{"formula": "Ga3Tl5", "sg": "C2/m", "xc": "rSCAN", "remark": "doubtful: it includes the strain energy of another functional's geometry", "enthalpy of formation [eV/atom]": 0.2}
{"formula": "AlInLi2S4", "sg": "I-4", "case": "on the lattice of Li2InAlSe4", "xc": "PBEsol", "mean nearest-neighbor separation [Å]": 2.415, "S-site bond length averaged over the 4 nearest neighbours [Å]": 2.518}
{"formula": "SnZnS2", "sg": "R-3m", "xc": "rev-vdW-DF2", "cell volume per atom [Å3/atom]": 25}
{"formula": "WC", "sg": "F-43m", "xc": "RPBE", "elastic modulus C44 [GPa]": 21.06, "ν (Hill average)": 0.448, "polycrystalline longitudinal sound velocity [km/s]": 4.944, "vt (polycrystal) [km/s]": 1.522, "θD from elastic constants [K]": 218.7, "expt.": "WC (P-6m2): Poisson's ratio = 0.22 (298 K), longitudinal speed of sound = 6655 m/s, transverse speed of sound = 3980 m/s, or 3.98 km/s; WC (hexagonal, P-6m2): Debye temperature = 493 K (calorimetric, computed per mole of metal atoms, not per mole of all atoms, low-temperature specific heat)"}
{"formula": "WPO5", "sg": "Pnma", "case": "-1% uniaxial strain along [010]", "xc": "PET-OMAD-S (machine-learned potential)", "cell volume per atom [Å3/atom]": 14, "expt.": "unstrained WPO5 (Pna21): volume = 13.67 Å³/atom (diffraction)"}
{"formula": "Ti2SnO6", "sg": "C2", "xc": "HSE06+D3(BJ)-ATM", "theoretical lowest direct bandgap [eV]": 5.404}
{"formula": "NiCoFe2", "sg": "R-3m", "xc": "PET-OMat-S (machine-learned potential)", "B0 [GPa]": 166}
{"formula": "vanadium disulfide", "case": "2D slab, +2% biaxial strain in its plane", "xc": "PBE", "maximum local spin moment [μB]": 0.931, "strain energy per atom [meV atom⁻¹]": 8.682, "average in-plane stress σ2D (+ tensile, − compressive) [N/m]": 2.432}
{"formula": "FeBi2LaO6", "sg": "R3", "xc": "PBEsol", "remark": "doubtful", "CBM effective mass [m_e]": 3.73}
{"formula": "manganese mononitride", "sg": "I-4m2", "case": "+1.5% biaxial strain in the (001) plane", "xc": "WC", "theoretical band gap [eV]": 0.0}
{"formula": "MnCuP", "sg": "P4/nmm", "case": "+1.2% uniaxial strain along [100]", "xc": "WC", "DOS within ~0.2 eV of EF [states/eV per atom]": 0.263, "maximum local spin moment [μB]": 3.072}
{"formula": "RhRuCr6N2", "sg": "P4/mmm", "xc": "PBE", "enthalpy of formation [eV/atom]": -0.2}
{"formula": "VCaSrO4", "sg": "I4mm", "case": "-2.4% uniaxial strain along [001]", "xc": "PBEsol", "magnetic moment per atom [μB/atom]": 0.1}
{"formula": "TiAl2SrO6", "sg": "P4/mmm", "xc": "PBEsol", "theoretical band gap [eV]": 0.4}
{"formula": "CoMnAs2O7", "sg": "C2", "xc": "PBE+U", "enthalpy of formation [eV/atom]": -1.7}
{"formula": "MnHfZr", "sg": "Imma", "xc": "PBE", "cell volume per atom [Å3/atom]": 18}
{"formula": "LaSb5O12", "sg": "R-3m", "case": "+1% biaxial strain in the (0001) plane", "xc": "PBEsol", "remark": "doubtful", "mh* (harmonic average over directions) [m_e]": 1.998}
{"formula": "SnSi7", "sg": "P-43m", "xc": "GFN1-xTB (tight binding)", "lowest ω_opt(Γ) (< 0 if imaginary) [1/cm]": 72.42}
{"formula": "zinc-blende boron phosphide", "xc": "PBE0", "theoretical band gap [eV]": 2.8, "expt.": "band gap = 2.0 eV (300 K)"}
{"formula": "Al3ScN4", "sg": "Pm-3m", "xc": "PBEsol", "lowest ω_opt(Γ) (< 0 if imaginary) [1/cm]": 255.2, "orientationally averaged electronic relative permittivity εr,∞": 6.646}
{"formula": "RuZrSr3O7", "sg": "I4mm", "xc": "PBEsol", "cell volume per atom [Å3/atom]": 14}
{"formula": "CuNiRh2", "sg": "Cm", "case": "-1.5% uniaxial strain along [100]", "xc": "optB88-vdW", "DOS within ~0.2 eV of EF [states/eV per atom]": 1.373, "mean carrier speed at the Fermi energy [10⁵ m/s]": 2.107}
{"formula": "Zn2SeTe", "sg": "P3m1", "case": "+1.5% biaxial strain in the (11-20) plane", "xc": "PET-OMat-S (machine-learned potential)", "remark": "without LO-TO splitting", "ω_max(Γ) [1/cm]": 186}
{"formula": "GeSSe", "case": "2D slab, +1% biaxial strain in its plane", "xc": "LAK", "remark": "doubtful", "valence band maximum below the vacuum level [eV]": 6.6}